Computed values

formula, space group, case, method, result, experimental value
MoSeS, P-3m1, "Te substituting for Se (site 2 of 2), 1 in 12", PBE0@PBE, calculated widest gap near the Fermi level 1.656 eV; calculated gap between filled and empty levels 1.656 eV, "MoSeS (P3m1): optical gap = 1.78 eV (film, 1 layer, 0 K, photoluminescence of the neutral exciton)"
Li4Br3Cl, Pm-3m, "S substituting for Br, 1 in 12", TPSS, calculated widest gap near the Fermi level 4.054 eV; calculated gap between filled and empty levels 0.905 eV, -
tetragonal HfSnSi2O8, I-4m2, "B-for-Si substitution (B_Si) (site 1 of 2), 25% B doping", PBEsol0, calculated widest gap near the Fermi level 2.662 eV; calculated gap between filled and empty levels 1.833 eV; net spin moment of the cell 1 μB; largest spin moment on one atom 0.223 μB, -
Pt3SSe5, -, "neutral Pt monovacancy (V_Pt) (next to 2 S and 4 Se) in a sheet, cell size N_atoms = 27", r2SCAN, calculated widest gap near the Fermi level 0.373 eV; calculated gap between filled and empty levels 0.373 eV, -